Simulation summary

| Formula | Symmetry | Case | expt. | Method | Remark | Highest optical phonon frequency at Γ [cm^-1] |
|---|---|---|---|---|---|---|
| Pt3Ag2Cu7 | P-4m2 | - | - | EAM (force field) | without LO-TO splitting | 247 |
| HfPtS4 | P2/m | - | - | vdW-DF-C09 | without LO-TO splitting | 351 |
| Ni<sub>2</sub>GeTi | Pmmn, orthorhombic | - | - | PBEsol | without LO-TO splitting | 304 |
| AgCuAl<sub>3</sub> | P3m1, trigonal | - | - | PET-OMat-S (machine-learned potential) | without LO-TO splitting | 321 |
| Fe<sub>3</sub>Sb | Pm-3m, cubic | - | - | PBEsol | without LO-TO splitting | 255 |
| Heusler Co<sub>2</sub>MnSi | - | - | - | LDA | without LO-TO splitting | 334 |
| ordered ZnSe<sub>0.5</sub>Te<sub>0.5</sub> | R3m, rhombohedral | - | - | PET-OMat-S (machine-learned potential) | without LO-TO splitting | 197 |
| H2CdO2 | P-3m1 | -1% uniaxial strain along [0001] | unstrained H2CdO2 (P-3m1): highest zone-centre phonon 3607 cm⁻¹ (powder, infrared absorption) | r²SCAN+D3(BJ)-ATM | without LO-TO splitting | 3778 |
| HfZr<sub>3</sub>Ti<sub>2</sub>N<sub>6</sub> | P-3m1, trigonal | - | - | SevenNet-l3i5 (machine-learned potential) | without LO-TO splitting | 577 |
| Sc3GaAl2N6 | Cm | - | - | MACE-MPA-0 (machine-learned potential) | without LO-TO splitting | 710 |
| GeSe | - | sheet, strained +3% along both in-plane axes | - | PBEsol | without LO-TO splitting | 246 |
| Cd4Hg4S7Se | Pm | - | - | SevenNet-0 (machine-learned potential) | without LO-TO splitting | 270 |
| YScInN3 | I4mm | +1% biaxial strain in the (100) plane | - | PET-OMAD-S (machine-learned potential) | without LO-TO splitting | 569 |
| ordered In<sub>0.2</sub>Ga<sub>0.8</sub>N | I-4m2, tetragonal | - | - | PET-OMAD-S+D3(BJ) (machine-learned potential) | without LO-TO splitting | 685 |
| Ti2NbHfSi4 | Pmmm | - | - | PET-OMat-S (machine-learned potential) | without LO-TO splitting | 376 |
| Cs2Ag2TiTe4 | P42/mcm | - | - | PBEsol | without LO-TO splitting | 281 |
| Mg<sub>2</sub>AsI | P3m1, trigonal | - | - | PET-OMat-S (machine-learned potential) | without LO-TO splitting | 291 |
| SnSSe | - | sheet, strained +1% along both in-plane axes | - | PET-OMAD-S (machine-learned potential) | without LO-TO splitting | 315 |
| HfSnO4 | Cmmm | +0.8% biaxial strain in the (001) plane | - | PBEsol | without LO-TO splitting | 748 |
| HfMoO<sub>5</sub> | C2/m, monoclinic | uniaxial strain ε = -2.4% along [100] | - | PBEsol | without LO-TO splitting | 967 |
| Li2ZrF6 | P-31m | - | - | PBE | without LO-TO splitting | 558 |
| CuAu-I ordered InGaAs2 | P-4m2 | +0.8% biaxial strain in the (001) plane | - | r2SCAN | without LO-TO splitting | 245 |
| Al4SbPAs2 | Pm | -3% biaxial strain in the (001) plane, other dimensions held | - | PET-OMat-S (machine-learned potential) | without LO-TO splitting | 417 |
| In<sub>2</sub>GaSb<sub>3</sub> | Cmc2<sub>1</sub>, orthorhombic | - | - | PET-OMat-S+D3(BJ) (machine-learned potential) | without LO-TO splitting | 208 |
| TiSiC<sub>2</sub> | P6<sub>3</sub>mc, hexagonal | uniaxial strain ε = -4.5% along [1-100] | - | SevenNet-l3i5 (machine-learned potential) | without LO-TO splitting | 785 |
| chalcopyrite ZnSnAs2 | I-42d | at 6 GPa | - | PET-OMat-S (machine-learned potential) | without LO-TO splitting | 265 |
| ordered Ge<sub>0.125</sub>Si<sub>0.875</sub> | P-43m, cubic | -1.2% biaxial strain parallel to (001) | - | LDA | without LO-TO splitting | 510 |
| Ti<sub>2</sub>GaB | P6<sub>3</sub>/mmc, hexagonal | - | - | PBEsol | without LO-TO splitting | 616 |
| antifluorite Li<sub>2</sub>S | Fm-3m, cubic | - | highest zone-centre phonon 373 cm⁻¹ (powder, Raman spectroscopy) | PBEsol | without LO-TO splitting | 388 |
| Li<sub>2</sub>SnMoO<sub>6</sub> | R-3, rhombohedral | - | - | SevenNet-0 (machine-learned potential) | without LO-TO splitting | 800 |
| ordered Cd<sub>0.25</sub>Zn<sub>0.75</sub>S<sub>0.5</sub>Se<sub>0.5</sub> | R3m, rhombohedral | +1.2% biaxial strain parallel to (11-20) | - | PBEsol | without LO-TO splitting | 323 |
| ordered GaSe<sub>0.5</sub>S<sub>0.5</sub> | P-6m2, hexagonal | - | GaSe0.5S0.5 (alloy, layered hexagonal, P63/mmc): highest zone-centre phonon 340 cm⁻¹ (Raman spectroscopy) | LDA | without LO-TO splitting | 353 |